Calculated properties

* ZnCr$_2$Se$_4$ (#227): PBEsol mass density 5.700 g/cm³, mean nearest-neighbour (NN) spacing 2.458 Å, cell length a 10.42 Å, avg. NN distance at the Cr site (6 neighbors) 2.503 Å; vs measured: density = 5.55 g/cm³ (spinel, X-ray), a = 10.471 Å (spinel, 4.4 K, neutron powder diffraction)
* SnGe$_5$Se$_6$ (#6): PBEsol volume per atom 22.8 Å³ per atom
* GeSi2 (I-4m2): GLLB-SC reciprocal of the direction-averaged inverse hole effective mass 0.187 m0
* MgLa$_2$O$_4$ (#139): rSCAN theoretical energy gap 2.87 eV
* 2H-SnS2 (P-3m1), at 1.5 GPa: PBE+D3(BJ) volume per atom 21.5 Å³ per atom
* Sc$_3$InN$_4$ (#12), under biaxial strain of -1.5% in the (001) plane: PBE distance from nitrogen to the furthest atom in its first coordination sphere 2.368 Å, relative change in the (001) interplanar spacing 1.012 %
* Rb$_5$PH$_2$ (#123): PBE+D3(BJ) E$_{form}$ -0.13 eV/atom
* KRbInAgCl$_6$ (#216): mBJ conduction-band effective mass 0.41 m0
* Zr$_2$CSi (#26): PET-OMAD-S (machine-learned potential) lowest ω$_{opt}$(Γ) (< 0 if imaginary) 105.0 cm-1
* AuAg$_2$In$_3$ (#38), [100] axis strained uniaxially by -2%: LDA density of states N(E) averaged over approximately E$_F$ ± 0.2 eV 0.299 states/eV per atom, strain-induced change in total energy 1.644 meV atom⁻¹, σ$_{uniaxial}$ (tensile > 0) -1.295 GPa
* CsCl-type ruthenium monosilicide: LDA volume per atom 12.1 Å³ per atom
* W$_3$Mo (#10), [100] axis strained uniaxially by -0.75%: SevenNet-l3i5 (machine-learned potential) volume per atom 16.1 Å³ per atom
* D022 VPd3 (I4/mmm), +1.2% biaxial strain in the (001) plane: MEAM (force field) volume per atom 14.6 Å³ per atom; vs measured: unstrained VPd3 (I4/mmm): volume = 14.34 Å³/atom (diffraction)
* antifluorite potassium telluride, at p = 1 GPa: PBE volume per atom 43.8 Å³ per atom; vs measured: K2Te (Fm-3m) at ambient pressure: volume = 46.50 Å³/atom (diffraction)
* Li2TaNbS6 (R3), +2% biaxial strain in the (0001) plane: PET-MAD-S 1.6 (machine-learned potential) volume per atom 19.7 Å³ per atom
* 1T-platinum disulfide (#164), under biaxial strain of -3.6% in the (0001) plane: GFN1-xTB (tight binding) theoretical energy gap 0.00 eV; vs measured: unstrained PtS2 (P-3m1): band gap = 0.7 eV (powder, quoted from Hulliger)
* AlBN$_2$ (#115), under biaxial strain of -1.2% in the (001) plane: LDA strain-induced change in total energy 3.817 meV atom⁻¹, mean biaxial stress (tension positive) -6.438 GPa
* ScAgSTe (#25): PBEsol mass density 5.843 g/cm³, mean nearest-neighbour (NN) spacing 2.549 Å, cell length a 4.180 Å, unit-cell parameter b 4.758 Å, lattice parameter c 4.466 Å, avg. NN distance at the Ag site (2 neighbors) 2.505 Å
* Ag$_6$SiWO$_8$ (#146): PBEsol+U theoretical energy gap 0.67 eV
* Ba$_2$SnPbO$_6$ (#123), under biaxial strain of -3% in the (100) plane: PBE (remark: doubtful) density of states N(E) averaged over approximately E$_F$ ± 0.2 eV 0.017 states/eV per atom
* Al2Pd2Sm (I4/mmm, tetragonal): SevenNet-0 (machine-learned potential) (remark: doubtful: it relaxed to a cell whose proportions differ from the given one's by over 8%) single-crystal elastic constant C44 46.42 GPa, ν$_H$ 0.370, polycrystalline P-wave velocity 4.720 km s⁻¹, speed of sound (shear waves, polycrystal) 2.144 km s⁻¹, Debye temperature from elastic constants 268.4 K
* GaAlP$_2$ (#115), [100] axis strained uniaxially by +1.6%: r2SCAN+D3(BJ) strain-induced change in total energy 2.209 meV atom⁻¹, σ$_{uniaxial}$ (tensile > 0) 2.206 GPa
* Sr$_2$HfSnO$_6$ (#87), [110] axis strained uniaxially by -1%: SevenNet-l3i5 (machine-learned potential) volume per atom 13.8 Å³ per atom
* rock-salt calcium sulfide (#225), at p = 3 GPa: GLLB-SC theoretical energy gap 4.52 eV; vs measured: CaS (Fm-3m) at ambient pressure: band gap = 4.41 eV